Compound & Symmetry & Case & Method & Remark & Result & expt. \\
\hline
HgCd$_4$S$_5$ & I$\bar{4}$ & - & r2SCAN & - & volume 25.6 Å³ per atom & - \\
ZnSiO$_3$ (zinc metasilicate) & R32 & - & PBEsol & - & lowest zone-center optical phonon frequency (negative if imaginary) 87.37 cm^-1; average ε$_∞$ 3.901; mean long-wavelength refractive index 1.975; birefringence n$_∥$ − n$_⊥$ relative to the optic axis -0.052 & ZnSiO3 (amorphous): refractive index = 1.65 (at 589 nm) \\
CsCuGeF$_6$ & P312 & - & PET-MAD-S 1.6 (machine-learned potential) & - & bulk modulus K 31 GPa & - \\
Hf$_2$Co$_3$Ni$_4$ & C2/m & - & WC & - & N(E) within ~0.2 eV of E$_F$ 0.959 states/eV per atom; spin polarisation in the vicinity of the Fermi level -27.85 %; largest single-site spin moment (m$_{max}$) 1.054 μ_B & - \\
Al$_4$As$_3$Sb & P$\bar{4}$m2 & - & PET-OMAD-S (machine-learned potential) & - & lowest zone-center optical phonon frequency (negative if imaginary) 63.15 cm^-1 & - \\
Ta$_2$Nb$_5$ & I4/mmm & biaxially strained by +2% in the (001) plane & r2SCAN & - & ε$_⊥$ (normal to the (001) plane) -2.110 % & - \\
Nb2Ru3Sn2 & R3m & +1.5% shear strain between [1-100] and [11-20] & PBEsol & - & strain energy per atom 1.042 meV atom⁻¹; shearing stress 1.319 GPa & - \\
BaLaFeO$_4$ & I4mm & - & SCAN & - & N(E) within ~0.2 eV of E$_F$ 0.224 states/eV per atom; spin polarisation in the vicinity of the Fermi level -74.43 %; largest single-site spin moment (m$_{max}$) 3.952 μ_B & - \\
Cs$_2$Ca$_2$PAs & P4mm & lattice parameters set to Cs$_2$Sr$_2$PAs values & B1WC & - & theoretical band gap 2.03 eV & - \\
Na$_2$MnSiSe$_4$ & P$\bar{4}$ & biaxially strained by +1% in the (100) plane & PBEsol & - & c 8.967 Å; volumetric mass density 3.596 g/cc; avg. NN distance r$_{NN}$ 2.478 Å; minimum first-shell distance around Se 2.288 Å; first-shell Se bond distance (max.) 2.480 Å; ε$_⊥$ (normal to the (100) plane) -0.911 % & - \\
WMoIrCu & Pmm2 & under uniaxial strain of +2% in the [010] direction & r2SCAN & - & first-shell Mo bond distance (max.) 2.818 Å; ⟨ε$_⊥$⟩ -0.512 % & - \\
C$_{14}$H$_4$S$_{12}$ & P$\bar{1}$ & uniaxially strained by +3% along [010], zero transverse strain & M06-HF & doubtful: the cells may differ in a second way, such as a distortion that only some of them made, so their differences needn't come from the stated change & theoretical minimum vertical band gap 7.143 eV & - \\
In4SeS4 & C2/m & - & r2SCAN & - & volume 23.5 Å³ per atom & - \\
orthorhombic copper germanium selenide & - & under uniaxial strain of +1.5% in the [010] direction & r2SCAN & - & first-shell Ge bond distance (max.) 2.506 Å; ⟨ε$_⊥$⟩ -0.441 % & - \\
CoCu$_{15}$ & P$\bar{6}$m2 & - & SevenNet-0 (machine-learned potential) & - & lowest zone-center optical phonon frequency (negative if imaginary) 73.98 cm^-1 & - \\
CuAlF4 & P-43m & - & SevenNet-l3i5 (machine-learned potential) & doubtful: the cell is unstable against strain in DFT & longitudinal wave velocity of the polycrystalline aggregate 4.567 km s⁻¹; transverse acoustic velocity v$_T$ in polycrystalline form 1.629 km s⁻¹; Debye temperature derived from elastic moduli 227.0 K & - \\
YCuGe & P$\bar{6}$m2 & - & CHGNet 0.3.0 (machine-learned potential) & - & volume 19.4 Å³ per atom & - \\
Mg$_3$Cd$_3$S$_4$Se$_2$ & P3m1 & biaxially strained by +1.5% in the (0001) plane & r2SCAN & - & volume 25.6 Å³ per atom & - \\
Mg2Cu3Si-type Mn$_2$Co$_3$Ge & - & - & HSE06 & - & volume 13.4 Å³ per atom & - \\
CsNa$_2$TaSe$_3$O & Cm & - & B3LYP & - & theoretical minimum vertical band gap 3.849 eV & - \\
Y$_3$GaO$_6$ & Cmc2$_1$ & - & r2SCAN & - & theoretical band gap 4.35 eV & band gap = 5.49 eV (powder, UV-visible absorption) \\
Ca$_2$ZnSb$_2$ & C2/m & - & r2SCAN & - & volumetric mass density 4.715 g/cc; avg. NN distance r$_{NN}$ 2.870 Å; lattice parameter a 12.28 Å; length of lattice vector b 4.379 Å; c 11.82 Å; β angle of the conventional unit cell 120.4 degrees & - \\
Pd$_5$PbGe & P4/mmm & - & r2SCAN & - & lowest zone-center optical phonon frequency (negative if imaginary) 77.80 cm^-1 & - \\
C$_8$H$_6$N$_2$O$_2$S$_4$ & P$\bar{1}$ & - & BEEF-vdW & - & volume 14.0 Å³ per atom & volume = 12.81 Å³/atom (298 K, diffraction) \\